Calculated properties

Compound  Space group  System  Functional  Remark  Result  measured
VMo2N3  R32  -  DFT (LDA)  -  DOS near EF (about ±0.4 eV) 0.495 states/eV per atom; VRH shear modulus G 237.7 GPa; modulus of elasticity (Hill average) 593.8 GPa; maximum phonon frequency at Γ (simulation cell) 625.5 cm^-1; enthalpy of mixing ΔH_mix from the P-6m2 end members MoN and VN -28.03 meV/atom; Poisson's ratio (Voigt–Reuss–Hill average) 0.249  -
HfTiS4  P-3m1  +3.6% biaxial strain in the (0001) plane, other dimensions held  r2SCAN+rVV10  -  energy relative to the unstrained structure 28.11 meV/atom; average in-plane normal stress (+ tensile, − compressive) 5.736 GPa  -
InB3Sb2As2  Amm2  -4.5% biaxial strain in the (001) plane  DFT (r2SCAN)  -  lowest q = 0 optical phonon frequency ν_opt (minus sign if imaginary) 36.07 cm^-1  -
W4RhAl5  P4/m  on the lattice of Ru4RhAl5  hybrid DFT (HSE06)  -  calculated band-gap energy 0.00 eV  -
A15 V3Pt  -  -  DFT (r2SCAN)  -  formation energy -0.48 eV/atom  -
Mg5ZnTeS2Se3  P1  -  DFT-PBEsol  -  electron effective mass 0.19 m₀  -
SbF3  Ama2  at 1.5 GPa  HSE06+D3  -  atomic volume 15.4 Å3/atom  SbF3 (Ama2) at ambient pressure: volume = 16.76 Å³/atom (diffraction)
Cu2GeSe3  Cmc21  -  DFT-PBEsol  -  formation energy -0.21 eV/atom  Cu2GeSe3 (Cc): formation enthalpy = -173.9 kJ/mol (powder, 298 K, EMF with a solid Cu+ electrolyte)
Ba6HfO8  Fm-3m  -  revPBE0+SOC  -  atomic volume 21.0 Å3/atom  -
Mo6AgNi  Pm-3  -  MS1  -  atomic volume 15.0 Å3/atom  -
MgScHf2N  P4/mmm  -  DFT-PBEsol  -  incompressibility 129 GPa  -
ilmenite-type MgTiO3  -  -4.5% uniaxial strain along [0001]  DFT (r2SCAN)  -  lattice parameter a 5.101 Å; c 13.24 Å; ρ 4.012 g/cm3; mean nearest-neighbour distance 1.904 Å; shortest Mg–neighbor distance in the first coordination shell 2.024 Å; maximum first-shell Mg–neighbour separation r_max 2.124 Å  unstrained MgTiO3 (geikielite, R-3): density = 3.976 g/cm³ (single crystal, natural mineral, may contain a little Fe, specific gravity); unstrained MgTiO3 (ilmenite-type rhombohedral, R-3): a = 5.055, c = 13.894 Å (powder XRD)
Mg2Cd2Zn2Te5S  C2  -  DFT-PBEsol  -  formation energy -0.58 eV/atom  -
Pb3Ge2SeTe4  R3m  on the lattice of Pb3Sn2SeTe4  hybrid DFT (HSE06)  -  calculated direct gap Eg,dir 1.120 eV  -
Al4PAs3  Pmm2  -  hybrid DFT (HSE06)  doubtful  hole conductivity effective mass (directional harmonic mean) 0.279 m₀  -
Cs2SrMnI5Br  I4mm  -  DFT (LDA)  -  hole conductivity effective mass (directional harmonic mean) 0.774 m₀; highest spin moment of any atom 4.301 μ_B  -